Calculated properties

Q: What does optB88-vdW give for HgGeCl6 (R-3)?
A: The Debye temperature (elastic) is 174.5 K.

Q: What does PET-MAD-S 1.6 (machine-learned potential) give for the tungsten molybdenum nitride WMoN2 (P3m1)?
A: The E_form is -0.2 eV/atom.

Task: estimate the CAM-B3LYP result for SrGeAs2O8 (C2/m).
Answer: calculated direct band gap 8.367 eV, shear modulus (VRH average) 50.84 GPa, E_Hill 123.8 GPa, Poisson's ratio (Hill) 0.218, polycrystalline longitudinal elastic wave velocity vl 5.568 km s⁻¹ and S-wave velocity of the polycrystalline material 3.345 km s⁻¹

Q: What does DFT-PBEsol give for LuInOSe2 (P4/nmm)?
A: The bulk modulus B is 80 GPa.

Task: estimate the DFT-r2SCAN result for SrLaAg2Ga2 (P-3m1) (+1.2% uniaxial strain along [11-20]) (remark: doubtful: the k-mesh, or the interpolation on it, may be too coarse; without LO-TO splitting).
Answer: maximum zone-center phonon frequency (no LO-TO splitting) 155 1/cm

Q: What does DFT-r2SCAN give for Ga4AlP3As2 (R3m) (+3% biaxial strain in the (10-10) plane)?
A: The wavenumber of the lowest-lying optical phonon at the Brillouin zone centre (negative if imaginary) is 49.43 1/cm.

Q: What does DFT-HSE06 give for NiAs-type NbS (P63/mmc)?
A: The atomic volume is 15 A^3/atom.
In experiments on NbS (P63/mmc), the volume is 15.42 Å³/atom (diffraction).

Task: estimate the DFT-r2SCAN result for Y2Rh4Al3Ga intermetallic (Amm2).
Answer: mean nearest-neighbour (NN) distance of aluminum for a coordination number of 5 2.452 Å

Q: What does AM05 give for the indium tin antimonide InSnSb2 (Cmmm) (remark: without LO-TO splitting)?
A: The maximum zone-center phonon frequency (no LO-TO splitting) is 135 1/cm.

Q: What does vdW-DF2 give for Mg2SeTe (P4/mmm)?
A: The atomic volume is 26 A^3/atom.

Q: What does DFT-HSE06 give for Sr4Ir4TlCdSi2 (I4mm)?
A: The density of states within about 0.4 eV of the Fermi energy is 0.333 states/eV per atom.

Task: estimate the optB88-vdW result for Mo4GaC2As (P-6m2).
Answer: atomic volume 14 A^3/atom

Q: What does TM give for Ba4Sr2Te3S3 (Cm) (remark: doubtful: it includes the strain energy of another functional's geometry)?
A: The ΔH_mix relative to Ba2SrS3 (P-3m1) and Ba2SrTe3 (P-3m1) is 57.97 meV atom⁻¹.

Q: What does DFT-PBEsol give for the beryllium mercury telluride Be3HgTe4 (P-43m) (-3% biaxial strain in the (110) plane)?
A: The strain energy Es is 15.25 meV atom⁻¹ and the average in-plane stress (tensile positive) is -3.276 GPa.

Task: estimate the DFT-r2SCAN result for Pd (R-3m).
Answer: ρλ figure of merit for basal-plane transport 3.992 10⁻¹⁶ Ω m², ρ0λ along c 8.054 10⁻¹⁶ Ω m² and energy relative to fcc 21.26 meV atom⁻¹

Task: estimate the r2SCAN0 result for In5As4Sb (I-4).
Answer: calculated energy band gap 1.1 eV

Task: estimate the r2SCAN+rVV10 result for Ti3NbAl4 (Pm).
Answer: atomic volume 16 A^3/atom

Q: What does DFT-r2SCAN give for the zirconium niobium tantalum germanide ZrNbTa2Ge2 (P4mm)?
A: The atomic volume is 18 A^3/atom.

Task: estimate the DFT-r2SCAN result for LaZnGa2 (R-3m).
Answer: atomic volume 22 A^3/atom

Task: estimate the DFT-r2SCAN result for ZnCd3S3Se (P3m1) (at 1 GPa) (remark: without LO-TO splitting).
Answer: maximum zone-center phonon frequency (no LO-TO splitting) 310 1/cm

Q: What does DFT-HSE06 give for CrSi2-type TaGe2 (at 5 GPa)?
A: The wavenumber of the lowest-lying optical phonon at the Brillouin zone centre (negative if imaginary) is 70.49 1/cm.

Q: What does DFT-HSE06 give for In2Ga3P2As3 (Imm2) (-1% biaxial strain in the (001) plane)?
A: The atomic volume is 24 A^3/atom.

Q: What does DFT (LDA) give for the gold gallium telluride AuGaTe2 (I-42d) (+2.4% uniaxial strain along [110])?
A: The strain energy Es is 3.157 meV atom⁻¹ and the applied uniaxial stress (σ > 0 for tension) is 1.487 GPa.

Q: What does CHGNet 0.3.0 (machine-learned potential) give for LaYRu2Co2B4 (C222)?
A: The atomic volume is 14 A^3/atom.